Sr2PtZnGe2 (space group Pmmn) by r2SCAN+rVV10 → cell volume per atom 24 A^3/atom
monoclinic AlKSi2O6 (space group C2) by r2SCAN → cell volume per atom 16 A^3/atom; vs experiment: AlKSi2O6 (I41/a): volume 14.43 Å³/atom (diffraction)
triclinic MoLi4O5 (space group P-1) by r2SCAN+U → cell volume per atom 9 A^3/atom; vs experiment: volume 8.91 Å³/atom (diffraction)
rocksalt cadmium oxide by HSE06 → cell volume per atom 13 A^3/atom; vs experiment: volume 12.95 Å³/atom (diffraction)
monoclinic H4F5Cl (space group Cm) by r2SCAN+D4 → cell volume per atom 12 A^3/atom
tetragonal W2NaO6 (space group I4/mmm) by r2SCAN → cell volume per atom 12 A^3/atom
hexagonal Li3Si (space group P6_3/mmc) by r2SCAN → cell volume per atom 15 A^3/atom
rhombohedral ordered SrSe0.5S0.5 (space group R-3m) by HSE06 → cell volume per atom 29 A^3/atom
monoclinic Mg4SbBr5 (space group C2/m) by r2SCAN+rVV10 → cell volume per atom 27 A^3/atom
rhombohedral Ir3CeCaLi (space group R3m) by r2SCAN → cell volume per atom 17 A^3/atom
cubic AlBePdLi (space group F-43m) by PBE → cell volume per atom 13 A^3/atom
trigonal CuLuTe2 (space group P3m1) by r2SCAN+rVV10 → cell volume per atom 27 A^3/atom
In2S3 (space group I41md) by HSE06 → cell volume per atom 31 A^3/atom; vs experiment: In2S3 (R-3c): volume 21.83 Å³/atom (diffraction)
hexagonal Sn3Th5 (space group P6_3/mcm) by r2SCAN → cell volume per atom 31 A^3/atom; vs experiment: volume 30.53 Å³/atom (diffraction)
cubic PdCaH (space group P2_13) by r2SCAN → cell volume per atom 15 A^3/atom
K2Be2TeS4 (space group C2/m) by r2SCAN+rVV10 → cell volume per atom 23 A^3/atom
rhombohedral Nb2AuLiO6 (space group R3) by r2SCAN+rVV10 → cell volume per atom 12 A^3/atom
trigonal NiSi4 (space group P3m1) by r2SCAN → cell volume per atom 16 A^3/atom
tetragonal Sn2Ru (space group I4/mcm) by r2SCAN → cell volume per atom 20 A^3/atom; vs experiment: volume 19.37 Å³/atom (diffraction)
orthorhombic GaCuGe2P4 (space group Pmm2) by HSE06 → cell volume per atom 20 A^3/atom
tetragonal LiYO2 (space group I41/amd) by PBE → cell volume per atom 13 A^3/atom; vs experiment: LiYO2 (P21/c): volume 12.87 Å³/atom (diffraction)
tetragonal yttrium niobate by HSE06 → cell volume per atom 12 A^3/atom; vs experiment: YNbO4 (C2/c): volume 12.22 Å³/atom (diffraction)
Ba2AsH (space group P-3m1) by r2SCAN → cell volume per atom 33 A^3/atom
trigonal Li2PoCl6 (space group P-31m) by r2SCAN → cell volume per atom 23 A^3/atom